Crystal, Space group, experimental value, Functional, Atomic volume [Å3/atom]
ordered Cd₀.₈Zn₀.₂Se₀.₆S₀.₄, C2, -, DFT-r2SCAN, 26.1
HgPb₄Se₅, C2/m, -, MACE-MPA-0 (machine-learned potential), 29.1
YScCuS2Te2O14, P1, -, DFT-PBEsol, 12.6
RuTaGe, P-6m2, -, GAM, 15.2
KHg2AlS4, I222, -, DFT-PBEsol, 25.3
Cs2ThI6, P-3m1, -, DFT-PBEsol, 46.1
Re₂Mo₃S₇Te₃, Cm, -, rVV10, 21.0
Pd6MgIn, Cmmm, -, LAK, 16.9
Al₂GaPdIr₂Ta₃, Amm2, -, DFT-PBEsol, 15.4
Cd₂Mg₄YLa, P4/mmm, -, DFT-PBEsol, 23.3
SnGe3Si3C, Pm, -, DFT-PBEsol, 20.1
distrontium silicate (Sr₂SiO₄), Fddd, -, DFT-PBEsol, 14.9
CsRbMg4Hg4As6, Fmmm, -, DFT-r2SCAN, 27.0
Lu12AsPS8, Amm2, -, r²SCAN+rVV10, 20.1
chromous bromide (CrBr₂), P4₂/mnm, -, PET-OMat-S+D3(BJ) (machine-learned potential), 25.7
strontium zinc tantalate (Sr₃ZnTa₂O₉), P-3m1, -, MACE-MPA-0+D3(BJ) (machine-learned potential), 13.1
NiZrGe half-Heusler, -, -, DFT (LDA), 15.9
SnCdGe₂O₆, C2/c, -, DFT-PBEsol, 14.0
CaZrP2O8, C2/m, -, DFT-PBEsol, 13.2
ordered Rb₀.₅Na₀.₅HgBr₃, R-3, -, PET-OMat-S (machine-learned potential), 39.0
AlW₆Mo, C2/m, -, DFT-HSE06, 15.6
NaAgGa2Se4, I-4, -, r²SCANh, 25.6
Cs2MgMnF6, P4/mmm, -, DFT-r2SCAN, 15.4
InPdCa₄, C2/c, -, PET-MAD-S 1.6 (machine-learned potential), 30.4
triniobium germanide (Nb₃Ge), Cmcm, Nb3Ge (Pm-3n): volume 17.25 Å³/atom (diffraction), PET-MAD-S 1.6 (machine-learned potential), 17.1
LiH3O2, C2/m, volume 7.59 Å³/atom (diffraction), HSE06+D3, 7.3
Al₅Co₄Ru, P4/mmm, -, DFT-PBEsol, 11.7
NiHfGe₂, Pmn2₁, -, DFT-r2SCAN, 16.0
Mo₂Ti₃C₅, C2/m, -, HSEsol, 9.8
Sc6Zn5Sn, Cmmm, -, PET-MAD-S 1.6 (machine-learned potential), 19.2
CdZn2HgSTe3, Amm2, -, DFT (LDA), 28.1
Cd₃SSe₂, Cc, -, DFT-PBEsol, 26.9